{"compound": "monoclinic PaVO5", "space_group": "C2/c", "method": "Boltzmann equation in the hybrid HSE06", "share of the lattice thermal conductivity that is tunnelling between modes at 300 K by the Boltzmann equation in HSE06 [%]": 14.28, "ratio of the best direction's lattice thermal conductivity to the worst's at 300 K by the Boltzmann equation in HSE06": 3.06, "lattice thermal conductivity in its worst direction at 300 K by the Boltzmann equation in HSE06 [W/(m K)]": 1.12, "mean width of the phonons, as a share of their frequency, at 300 K by the Boltzmann equation in HSE06 [%]": 4.41, "mean lattice thermal conductivity at 300 K by the Boltzmann equation in HSE06 [W/(m K)]": 2.53, "mean lattice thermal conductivity in HSE06 at 300 K in grains of 50 nm [W/(m K)]": 1.9}
{"compound": "monoclinic HfVO4", "space_group": "C2/m", "method": "Boltzmann equation in the hybrid HSE06", "share of the lattice thermal conductivity that is tunnelling between modes at 300 K by the Boltzmann equation in HSE06 [%]": 4.61, "mean width of the phonons, as a share of their frequency, at 300 K by the Boltzmann equation in HSE06 [%]": 2.21}
{"compound": "X1-lanthanum oxyorthosilicate", "method": "Boltzmann equation in the hybrid HSE06", "share of the lattice thermal conductivity that is tunnelling between modes at 300 K by the Boltzmann equation in HSE06 [%]": 16.29, "ratio of the best direction's lattice thermal conductivity to the worst's at 300 K by the Boltzmann equation in HSE06": 1.36, "lattice thermal conductivity in its worst direction at 300 K by the Boltzmann equation in HSE06 [W/(m K)]": 2.54, "mean width of the phonons, as a share of their frequency, at 300 K by the Boltzmann equation in HSE06 [%]": 2.64, "mean lattice thermal conductivity at 300 K by the Boltzmann equation in HSE06 [W/(m K)]": 2.98, "mean lattice thermal conductivity in HSE06 at 300 K in grains of 20 nm [W/(m K)]": 1.6}
{"compound": "monoclinic Mg2Si5N8", "space_group": "Cc", "method": "Boltzmann equation in the hybrid HSE06", "share of the lattice thermal conductivity that is tunnelling between modes at 300 K by the Boltzmann equation in HSE06 [%]": 7.11, "ratio of the best direction's lattice thermal conductivity to the worst's at 300 K by the Boltzmann equation in HSE06": 1.75, "lattice thermal conductivity in HSE06 at 300 K in the worst direction [W/(m K)]": 7.90, "mean width of the phonons, as a share of their frequency, at 300 K by the Boltzmann equation in HSE06 [%]": 1.24, "mean lattice thermal conductivity at 300 K by the Boltzmann equation in HSE06 [W/(m K)]": 10.67}
{"compound": "SrHf(BO3)2", "space_group": "R-3", "method": "Boltzmann equation in the hybrid HSE06", "share of the lattice thermal conductivity that is tunnelling between modes at 300 K by the Boltzmann equation in HSE06 [%]": 4.50, "ratio of the best direction's lattice thermal conductivity to the worst's at 300 K by the Boltzmann equation in HSE06": 1.57, "lattice thermal conductivity in its worst direction at 300 K by the Boltzmann equation in HSE06 [W/(m K)]": 3.59, "mean width of the phonons, as a share of their frequency, at 300 K by the Boltzmann equation in HSE06 [%]": 1.99, "mean lattice thermal conductivity at 300 K by the Boltzmann equation in HSE06 [W/(m K)]": 4.96, "mean lattice thermal conductivity in HSE06 at 300 K in grains of 20 nm [W/(m K)]": 2.41}
{"compound": "trigonal PbMn2O6", "space_group": "P-31m", "method": "Boltzmann equation in the hybrid HSE06", "share of the lattice thermal conductivity that is tunnelling between modes at 300 K by the Boltzmann equation in HSE06 [%]": 1.00, "mean width of the phonons, as a share of their frequency, in HSE06 at 300 K [%]": 0.8}
{"compound": "rhombohedral Li3LuO3", "space_group": "R-3", "method": "Boltzmann equation in the hybrid HSE06", "share of the lattice thermal conductivity that is tunnelling between modes at 300 K by the Boltzmann equation in HSE06 [%]": 13.00, "ratio of the best direction's lattice thermal conductivity to the worst's at 300 K by the Boltzmann equation in HSE06": 1.18, "lattice thermal conductivity in its worst direction at 300 K by the Boltzmann equation in HSE06 [W/(m K)]": 3.57, "mean width of the phonons, as a share of their frequency, at 300 K by the Boltzmann equation in HSE06 [%]": 4.30, "mean lattice thermal conductivity in HSE06 at 300 K [W/(m K)]": 4}
{"compound": "orthorhombic V2O3F", "space_group": "Cmcm", "method": "Boltzmann equation in the hybrid HSE06", "share of the lattice thermal conductivity that is tunnelling between modes at 300 K by the Boltzmann equation in HSE06 [%]": 3.54, "mean width of the phonons, as a share of their frequency, at 300 K by the Boltzmann equation in HSE06 [%]": 0.97}
{"compound": "NiAs-type aluminum phosphide", "space_group": "P63/mmc", "method": "Boltzmann equation in the hybrid HSE06", "share of the lattice thermal conductivity that is tunnelling between modes at 300 K by the Boltzmann equation in HSE06 [%]": 5.24, "mean width of the phonons, as a share of their frequency, at 300 K by the Boltzmann equation in HSE06 [%]": 3.69}
{"compound": "β-chromium phosphate", "method": "Boltzmann equation in the hybrid HSE06", "share of the lattice thermal conductivity that is tunnelling between modes at 300 K by the Boltzmann equation in HSE06 [%]": 0.84, "mean width of the phonons, as a share of their frequency, at 300 K by the Boltzmann equation in HSE06 [%]": 0.72}
{"compound": "Zn2SnGeP4", "space_group": "I-4", "method": "Boltzmann equation in the hybrid HSE06", "share of the lattice thermal conductivity that is tunnelling between modes at 300 K by the Boltzmann equation in HSE06 [%]": 0.24, "ratio of the best direction's lattice thermal conductivity to the worst's at 300 K by the Boltzmann equation in HSE06": 1.01, "lattice thermal conductivity in its worst direction at 300 K by the Boltzmann equation in HSE06 [W/(m K)]": 32.85, "mean width of the phonons, as a share of their frequency, at 300 K by the Boltzmann equation in HSE06 [%]": 0.64, "mean lattice thermal conductivity in HSE06 at 300 K [W/(m K)]": 33.0}
{"compound": "hexagonal Mg2ZnBN3", "space_group": "P63/mmc", "method": "Boltzmann equation in the hybrid HSE06", "share of the lattice thermal conductivity that is tunnelling between modes at 300 K by the Boltzmann equation in HSE06 [%]": 0.60, "ratio of the best direction's lattice thermal conductivity to the worst's at 300 K by the Boltzmann equation in HSE06": 2.28, "lattice thermal conductivity in its worst direction at 300 K by the Boltzmann equation in HSE06 [W/(m K)]": 17.68, "mean width of the phonons, as a share of their frequency, at 300 K by the Boltzmann equation in HSE06 [%]": 0.56, "mean lattice thermal conductivity in HSE06 at 300 K [W/(m K)]": 32.7}
{"compound": "orthorhombic bismuth tungstate", "space_group": "Pca21", "method": "Boltzmann equation in the hybrid HSE06", "share of the lattice thermal conductivity that is tunnelling between modes at 300 K by the Boltzmann equation in HSE06 [%]": 26.20, "ratio of the best direction's lattice thermal conductivity to the worst's at 300 K by the Boltzmann equation in HSE06": 2.10, "lattice thermal conductivity in its worst direction at 300 K by the Boltzmann equation in HSE06 [W/(m K)]": 1.16, "mean width of the phonons, as a share of their frequency, at 300 K by the Boltzmann equation in HSE06 [%]": 4.14, "mean lattice thermal conductivity in HSE06 at 300 K [W/(m K)]": 1.93}
{"compound": "monoclinic GdCu2O4", "space_group": "C2/c", "method": "Boltzmann equation in the hybrid HSE06", "share of the lattice thermal conductivity that is tunnelling between modes at 300 K by the Boltzmann equation in HSE06 [%]": 2.06, "mean width of the phonons, as a share of their frequency, at 300 K by the Boltzmann equation in HSE06 [%]": 1.05}
{"compound": "monoclinic YCu2ScTe4", "space_group": "P2/m", "method": "Boltzmann equation in the hybrid HSE06", "share of the lattice thermal conductivity that is tunnelling between modes at 300 K by the Boltzmann equation in HSE06 [%]": 10.80, "ratio of the best direction's lattice thermal conductivity to the worst's at 300 K by the Boltzmann equation in HSE06": 1.83, "lattice thermal conductivity in its worst direction at 300 K by the Boltzmann equation in HSE06 [W/(m K)]": 1.22, "mean width of the phonons, as a share of their frequency, at 300 K by the Boltzmann equation in HSE06 [%]": 4.52, "mean lattice thermal conductivity at 300 K by the Boltzmann equation in HSE06 [W/(m K)]": 1.65, "mean lattice thermal conductivity in HSE06 at 300 K in grains of 20 nm [W/(m K)]": 0.834}
{"compound": "Gd2S3-type scandium oxide", "method": "Boltzmann equation in the hybrid HSE06", "share of the lattice thermal conductivity that is tunnelling between modes at 300 K by the Boltzmann equation in HSE06 [%]": 12.58, "ratio of the best direction's lattice thermal conductivity to the worst's at 300 K by the Boltzmann equation in HSE06": 2.20, "lattice thermal conductivity in HSE06 at 300 K in the worst direction [W/(m K)]": 4.49, "mean width of the phonons, as a share of their frequency, at 300 K by the Boltzmann equation in HSE06 [%]": 2.38, "mean lattice thermal conductivity at 300 K by the Boltzmann equation in HSE06 [W/(m K)]": 6.32, "measured": "Sc2O3 (Ia-3): thermal conductivity = 17 W/(m K) (polycrystal, 300 K)"}